Simulation summary

When monoclinic CdCo₂O₃ [C2/m, #12] (biaxial ε∥ = -1%, (001) plane) is calculated with PET-OMat-S (machine-learned potential) (remark: doubtful), the volume is 11 Å³/atom.
As measured, Li3In2 (R-3m) has a volume of 19.18 Å³/atom (diffraction). When trigonal Li₃In₂ [P3̄m1, #164] is calculated with SevenNet-0 (machine-learned potential), the volume is 20 Å³/atom.